TiPtSe3Te [P3m1], on the lattice of HfPtSe3Te by PBEsol+DMFT → largest lasting moment of a d shell in the paramagnet 0.154 μB, largest instantaneous moment of a d shell 1.447 μB, mass enhancement of the quasiparticles 1.136
AgPdAl2 [Fm-3m] by DFT-LDA → volume 14.5 Å³ per atom
MoTe2 [Pnnm] by r2SCAN+SOC → density of states within about 0.2 eV of the Fermi level 0.287 states/eV per atom
face-centered cubic Ag, +0.8% uniaxial strain along [111] by DFT (PBEsol) → volume 16.7 Å³ per atom; vs expt.: unstrained Ag (Fm-3m): volume 17.05 Å³/atom (293 K, diffraction)
PbLu2O4 [Cmcm] by HSE06 hybrid DFT → volume 14.6 Å³ per atom
TaIr [P4/mmm] by DFT (PBEsol) → elastic constant C13 220.5 GPa, elastic constant C33 502.1 GPa, elastic constant C44 150.6 GPa, Poisson's ratio (Hill average) 0.322, longitudinal speed of sound in a polycrystal 4.821 km/s, transverse speed of sound in a polycrystal 2.472 km/s
HfNi6Sn [P4/mmm] by r2SCAN meta-GGA → phonon-limited resistivity at 300 K 18.4 μΩ cm
Hf3S4Te2 [C2/m] by HSE06+D3(BJ) → lowest optical phonon at the zone centre (negative if imaginary) 38.95 cm⁻¹
ScPd2Ag [P4/mmm], on the lattice of ScPd2Cu by r2SCAN meta-GGA → mean distance to the nearest neighbour 2.731 Å, mean distance from the Ag site to its 12 nearest neighbours 2.769 Å
Nb2AuC [R3m] by DFT (PBEsol) → density of states within about 0.2 eV of the Fermi level 0.670 states/eV per atom, mean Fermi velocity 3.873 10⁵ m/s, shear modulus (Hill average) 71.06 GPa, Young's modulus (Hill average) 191.6 GPa, elastic constant C11 305.2 GPa, elastic constant C12 140.8 GPa
Hf4C2SiSn [P-6m2] by DFT (PBEsol) → calculated band gap 0.00 eV
KBiW2O8 [I-4] by DFT (PBEsol) → bulk modulus 75 GPa
La6Al2O [Fm-3m], -0.75% uniaxial strain along [110] by r2SCAN meta-GGA (remark: without LO-TO splitting) → highest zone-center phonon 276 cm⁻¹
NbTa3CN3 [P3m1] by r2SCAN meta-GGA → calculated band gap 0.00 eV
PrIrSi [P4/nmm] by LDA+SOC (remark: 4f moments left out) → density of states within about 0.2 eV of the Fermi level 0.719 states/eV per atom, largest spin moment on one atom 0.000 μB
YAlIn2F8 [P-1] by PET-MAD-S 1.6 (machine-learned potential) (remark: doubtful: the cell and its end members may not have kept one structure) → energy of mixing from AlInF4 and YInF4 in the C2/c structure -1.975 meV/atom
Ca2SnGeS4 [P2/m], on the lattice of Ca2SnGeSe4 by HSE06 hybrid DFT → mean distance to the nearest neighbour 2.943 Å, mean distance from the S site to its 6 nearest neighbours 2.961 Å
Ta3NbW2Mo2 [I4mm] by HSE06 hybrid DFT → calculated band gap 0.00 eV
In2STe2 [Imm2] by HSE06 hybrid DFT → formation energy -0.49 eV per atom
Ag2HfP2 [P-3m1] by BEEF-vdW → formation energy -0.33 eV per atom
Y2ScInN4 [Cmmm], at 7.5 GPa by r2SCAN meta-GGA → lattice constant a 6.615 Å, lattice constant b 9.401 Å, lattice constant c 3.331 Å, density 6.311 g/cm³, mean distance to the nearest neighbour 2.308 Å, shortest distance from Y to its first shell of neighbours 2.349 Å
Ti3Cu4 [I4/mmm], +1% biaxial strain in the (001) plane by EAM (force field) (remark: without LO-TO splitting) → highest zone-center phonon 273 cm⁻¹
TiSiSb [P4/nmm] by HSE06 hybrid DFT → density of states within about 0.2 eV of the Fermi level 0.367 states/eV per atom
LuPdAs [Pnma] by DFT (PBEsol) → bulk modulus 127 GPa
Ti6Al3CN2 [C2/m] by HSE12s → volume 13.1 Å³ per atom
Cd2Pb2SSe3 [P3m1] by HSE06 hybrid DFT → density 5.781 g/cm³, mean distance to the nearest neighbour 2.725 Å, lattice constant a 4.322 Å, lattice constant c 16.13 Å, mean distance from the Pb site to its 4 nearest neighbours 2.945 Å
Zr2VAl3 [R-3m], +2.4% uniaxial strain along [0001], other dimensions held by DFT-LDA → magnetic moment 0.00 μB per atom
BaSrH3Cl [C2/m] by PET-OMat-S (machine-learned potential) → bulk modulus 33 GPa
Al2NP [R3m], -1.5% biaxial strain in the (0001) plane by r2SCAN meta-GGA → lattice constant a 3.406 Å, lattice constant c 17.46 Å, density 2.810 g/cm³, mean distance to the nearest neighbour 2.015 Å, shortest distance from P to its first shell of neighbours 2.231 Å, longest distance from P to its first shell of neighbours 2.334 Å
BeCd4S2Se3 [R3m] by DFT (PBEsol) → volume 24.5 Å³ per atom
ordered Ga0.5Al0.5Sb [Pmm2] by DFT-LDA → calculated smallest direct gap 0.717 eV
NbMo5PtCu [Pmm2] by DFT (PBEsol) → elastic Debye temperature 396.6 K